When a substitutional arsenic impurity at the tellurium site (As_Te) in Li5GaN2Te in #123 (1 in every 4 substituted) is calculated with PBEsol, the substitution energy is 1.11 eV.

We ran HSE06@PBE on a (101) film of hafnium dioxide (thickness ≈ 9 Å, S substituted for the outermost O) and found that its electron affinity is 4.11 eV.

When quartz (silicon dioxide) in #154 is calculated with MS2 (remark: doubtful), the hole mass (harmonic mean over directions) is 3.297 m_e.

We ran PBE on a substitutional germanium impurity at the carbon site (Ge_C) in CrHfCN in #8 (1 in every 8 substituted) and found that its calculated gap between filled and empty levels is 0.000 eV.

When ordered Sn0.5SiGe1.5N4 in #6 is calculated with PBEsol, the mean distance from Sn to its 4 nearest neighbours is 1.971 Å and the mean distance from Si to its 4 nearest neighbours is 1.772 Å.

We ran PBE on the MgZn2O3 (010) surface in #44 (19.4 Å thick) and found that its ionization potential is 6.25 eV.

We ran LDA on neutral oxygen in an interstitial position (O_i) in BaFe2Al9 in #191 (cell size N_atoms = 24) and found that its density of states within about 0.4 eV of the Fermi level is 0.456 states/eV per atom.

We ran LDA on the germanium (110) surface in #206 (hydrogen-terminated film, 7.3 Å thick) and found that its ionization potential is 4.59 eV.

When the α-bismuth (0001) surface (11.5 Å thick) is calculated with PBE (remark: doubtful: it includes the strain energy of another functional's geometry), the surface energy is 0.13 J/m². Measurements on Bi (phase not stated) find a mean surface energy of 0.501 J/m² (509 to 518 K).

When a (110) film of NbRh (thickness ≈ 8 Å, Ir substituted for the outermost Rh) is calculated with rSCAN, the density of states within about 0.2 eV of the Fermi level is 1.097 states/eV per atom.

We ran PBE on a substitutional bismuth impurity at the cobalt site (Bi_Co) in MgCoO2 in #166 (doped with 25% bismuth) and found that its density of states within about 0.4 eV of the Fermi level is 0.323 states/eV per atom, its spin polarisation near the Fermi level is -99.98 %, its net spin moment of the cell is 8 μB and its largest spin moment on one atom is 2.339 μB.

When zincblende cadmium selenide is calculated with LDA, the bulk modulus is 56 GPa. Experimentally, CdSe (wurtzite, P63mc) has a bulk modulus of 53 GPa.